First-principles data

Q: What does r2SCAN meta-GGA give for a (301)-oriented B2Mo2Ti surface in P4/mbm?
A: The work function is 4.16 eV.

Q: What does r2SCAN+rVV10 give for Ag16Hg7MnS24Se8Sn8 in Cm?
A: The density is 5.78 g/cm³, the energy above competing phases is 35 meV/atom and the cohesive energy is 3.16 eV/atom.

Q: What does r2SCAN meta-GGA give for ordered LiTa0.125Nb0.875O3 in R3?
A: The net moment is 0.00 μB per atom.

Q: What does HSE06 hybrid DFT give for 2H-AgInO2 in P63/mmc?
A: The calculated band gap is 1.65 eV.
Experiment gives AgInO2 (3-layer polytype, R-3m) a band gap of 2.05 eV (powder, diffuse reflectance).

Q: What does r2SCAN meta-GGA give for Al5Mn in P-62m?
A: The mean energy of a set of vacancies is 0.90 eV.

Q: What does r2SCAN, with a core hole give for C3OTi4 in R-3m (element: C)?
A: The mean C 1s binding energy with a core hole is 282.06 eV and the range of the C 1s binding energies over the sites is 0.27 eV.

Task: estimate the HSE06 hybrid DFT result for LaCuSb2 in P4/nmm.
Answer: calculated band gap 0.00 eV
When LaCuSb2 (P4/nmm) is measured, the band gap is 0 eV (a metal, no gap).

Task: estimate the G0W0 from HSE06 result for spinel MnFe2O4 in Fd-3m (start: HSE06).
Answer: band gap by G0W0 from HSE06 2.36 eV, least direct gap within one spin by G0W0 from HSE06 2.36 eV, splitting of the conduction edge between the spins by G0W0 from HSE06 2.07 eV and splitting of the valence edge between the spins by G0W0 from HSE06 1.06 eV
In the lab, MnFe2O4 (Fd-3m) shows an optical gap of 1.5 eV (nanostructure, 6 nm, diffuse reflectance).

Q: What does HSE06+D3 give for Na2PtS2 in Cmc21?
A: The calculated band gap is 2.30 eV.

Q: What does r2SCAN meta-GGA give for a (0001)-oriented Li3Pd3Tl2 surface in R3m?
A: The adsorption energy of O by r2SCAN is -0.44 eV, the adsorption energy of CO by r2SCAN is -1.37 eV and the adsorption energy of O less that of CO by r2SCAN is 0.926 eV.

Q: What does r2SCAN meta-GGA give for KLa2NbO6 in C2/m?
A: The shear modulus is 47 GPa and the Young's modulus is 122 GPa.

Task: estimate the r2SCAN meta-GGA result for the (20-1) surface of Y15TiO16(O2)8 in Cm.
Answer: surface energy 0.84 J/m²

Task: estimate the r2SCAN meta-GGA result for AgCuGeHgS4 in I-4.
Answer: energy of the cheapest swap of two unlike atoms 0.11 eV

Q: What does r2SCAN meta-GGA give for Va_{O}^0 in O25Ta9V in I-4 (under oxygen-rich conditions)?
A: The defect formation energy is 5.05 eV.

Task: estimate the derived from a search for surface states (r2SCAN) result for BCu2InSe4 in I-4.
Answer: share of the crystal's semilocal gap that the face keeps 100 %

Q: What does r2SCAN meta-GGA give for ordered TmGe0.75Si0.25 in Pmm2 (remark: 4f levels left out)?
A: The calculated band gap is 0.00 eV.

Task: estimate the r2SCAN+rVV10 result for In2La4N in I4/mmm.
Answer: density 6.29 g/cm³, energy above competing phases 125 meV/atom, cohesive energy 4.68 eV/atom and states at Fermi level 0.53 per eV per atom

Q: What does r2SCAN+rVV10 give for the (102) surface of ErAgTe2 in P-421m?
A: The surface energy is 0.60 J/m².

Task: estimate the r2SCANh result for Ag7Cd4LiS16Si4 in P1.
Answer: net moment 0.00 μB per atom

Task: estimate the r2SCAN+rVV10 result for InS3Sc in Cmc21 (remark: no self-trapped carrier was found).
Answer: hole self-trapping energy 0.00 eV

Task: estimate the r2SCAN meta-GGA result for Tc5Co2 in R-3m.
Answer: largest atomic moment 2.00 μB, magnetisation 0.66 T, size of the spin polarisation at Fermi level 4 % and lead of parallel spins over the best other order 10 meV per magnetic atom

Task: estimate the r2SCAN+rVV10 result for TeTi in P63/mmc.
Answer: volume 22.7 Å³ per atom
Experiment gives TeTi (P63/mmc) a volume of 20.34 Å³/atom (diffraction).

Task: estimate the r2SCAN meta-GGA result for a (111)-oriented NiRh2Ti surface in P4/mmm (non-spin-polarized).
Answer: surface energy 2.39 J/m²

Q: What does DFT (PBEsol) give for a (013)-oriented CoPZr surface in Pnma (non-spin-polarized)?
A: The work function is 3.87 eV.

Task: estimate the r2SCAN meta-GGA result for the (30-32) surface of HoPdSn in P-62m.
Answer: surface energy 1.18 J/m²

Q: What does r2SCAN meta-GGA give for BeAl2SiN4 in I-42m?
A: The volume is 9.4 Å³ per atom.

Task: estimate the HSE06 hybrid DFT result for CsIn5S8 in C2/m.
Answer: calculated least direct gap 2.39 eV and calculated band gap with spin-orbit coupling 2.32 eV

Task: estimate the GW (G0W0 from r2SCAN) result for MgN2Ti in R-3m (start: r²SCAN).
Answer: calculated band gap 1.33 eV

Q: What does r2SCAN meta-GGA give for BSc4Se3 in R-3m?
A: The calculated band gap is 0.00 eV.

Task: estimate the r2SCAN+rVV10 result for the (011) surface of Er6CoTe2 in Amm2.
Answer: work function 3.11 eV

Q: What does r2SCAN meta-GGA give for Cu2RhSr2 in Immm?
A: The volume is 22.1 Å³ per atom.

Task: estimate the r2SCAN+rVV10 result for In2ScSe4 in R-3m.
Answer: volume 27.4 Å³ per atom